Computed values

CdHgZn2Te4 [R3m] by DFT (r2SCAN) (remark: without LO-TO splitting) → highest zone-center phonon 183 cm⁻¹
rhombohedral tetraaluminium tricarbide, +1.12% shear, axes [1-100] and [0001] by DFT (PBEsol) → static dielectric constant 17.3
NaMgP [P4/nmm, #129] by r²SCANh → calculated smallest direct gap 2.804 eV
WFe2Ni [I4/mmm, #139] by PET-OMat-S (machine-learned potential) → elastic constant C44 124.8 GPa, Poisson's ratio (Hill average) 0.292, longitudinal speed of sound in a polycrystal 4.948 km/s, transverse speed of sound in a polycrystal 2.681 km/s, elastic Debye temperature 387.2 K
Na3MoO3F3 [R3, #146], biaxial ε_∥ = -4.5%, (0001) plane by DFT (r2SCAN) → strain normal to the (0001) plane 4.473 %
Rb4TeSe [P4/mmm] by DFT (PBEsol) (remark: without LO-TO splitting) → highest zone-center phonon 96 cm⁻¹
MnCaSe2 [R-3m, #166] by MACE-MPA-0 (machine-learned potential) (remark: not the ground state; without LO-TO splitting) → highest zone-center phonon 207 cm⁻¹
MoSiGe [P3212, #153] by rev-vdW-DF2 (remark: without LO-TO splitting) → highest zone-center phonon 342 cm⁻¹
CaWO4 [I41/a] by hybrid DFT (HSE06) → calculated smallest direct gap 5.829 eV
GeO2 (germanium(IV) oxide) [Pna21, #33] by hybrid DFT (HSE06) → calculated smallest direct gap 5.736 eV; vs observed: GeO2 (rutile, P42/mnm): band gap = 4.68 eV (10 K, optical absorption)
HfZrTa2V4Ge4 [I4mm, #107] by MACE-MPA-0 (machine-learned potential) → transverse speed of sound in a polycrystal 2.613 km/s, elastic Debye temperature 346.6 K
K2AuBi [Cmcm, #63] by r²SCAN+D3(BJ) → mean electronic relative permittivity 8.099, long-wavelength refractive index (mean over directions) 2.846
LiNbPtZn [F-43m, #216] by PET-OMat-S (machine-learned potential) → longitudinal speed of sound in a polycrystal 4.771 km/s, transverse speed of sound in a polycrystal 2.526 km/s, elastic Debye temperature 341.8 K
BaP [P-6m2, #187] by PET-OMat-S (machine-learned potential) → formation energy -0.96 eV per atom
Li2CaZnSb2 [P-4m2, #115] by DFT (PBEsol) → hole mass (harmonic mean over directions) 0.281 m_e, shear modulus (Hill average) 16.11 GPa, Young's modulus (Hill average) 42.25 GPa, elastic constant C11 64.87 GPa, elastic constant C12 20.24 GPa
LaRhCo2 [R-3m, #166] by DFT (r2SCAN) → volume 19.2 Å³ per atom
TaW5Rh2 [P-4m2] by DFT (r2SCAN) → volume 15.7 Å³ per atom
In (indium metal) [Cmcm, #63] by AM05 → calculated band gap 0.00 eV; vs observed: In (I4/mmm): band gap = 0 eV (a metal, no gap)
KPt2P2 [I4/mmm] by rVV10 → volume 22.1 Å³ per atom
Mg2Zn3Se5 [R3m, #160] by MACE-MPA-0 (machine-learned potential) → formation energy -0.93 eV per atom
CaCu2 [Imma, #74] by optB88-vdW → calculated band gap 0.00 eV
Al4BP4Sb [R3m, #160], at 3 GPa by optPBE-vdW → density of states within about 0.2 eV of the Fermi level 0.125 states/eV per atom
Pt2Cu5Ag [I4/mmm, #139] by EAM (force field) → shear modulus (Hill average) 40.91 GPa, Young's modulus (Hill average) 111.6 GPa, highest zone-centre vibration of the computed cell 268.4 cm⁻¹, Poisson's ratio (Hill average) 0.364, longitudinal speed of sound in a polycrystal 3.798 km/s, transverse speed of sound in a polycrystal 1.756 km/s
Cd2HgZnSe3S [Pmm2] by r²SCAN+D3(BJ)+SOC → calculated band gap 0.64 eV
AuAgAl2 [P4/mmm, #123] by DFT (PBEsol) (remark: doubtful) → mean Fermi velocity 9.693 10⁵ m/s
MoZn2 [R-3m, #166], at the lattice parameters of MoPd2 by r²SCAN+SOC → density of states within about 0.2 eV of the Fermi level 0.500 states/eV per atom, mean Fermi velocity 4.980 10⁵ m/s
wurtzite gallium monoarsenide [P63mc, #186], +2.25% shear, axes [0001] and [11-20] by HISS → calculated smallest direct gap 1.749 eV, energy relative to the unstrained cell 1.536 meV/atom, shear stress 0.975 GPa; vs observed: unstrained GaAs (zincblende, F-43m): band gap = 1.42 eV (300 K, spectroscopic ellipsometry)
CdHgZn4S6 [P3m1, #156] by hybrid DFT (HSE06) → calculated smallest direct gap 1.810 eV
HgGa4P4Te [R3m, #160], biaxial ε_∥ = -3.6%, (0001) plane by hybrid DFT (HSE06) → volume 21.5 Å³ per atom
RbK4AuBi2 [R-3m, #166] by DFT (r2SCAN) → volume 39.3 Å³ per atom
Zn3Ir [I4/mmm, #139], at the lattice parameters of Zn3Al by TM → density of states within about 0.2 eV of the Fermi level 0.388 states/eV per atom, mean Fermi velocity 6.566 10⁵ m/s
Cs2NaInBr2Cl4 [I4/mmm, #139] by DFT (PBEsol) → static dielectric constant 10.5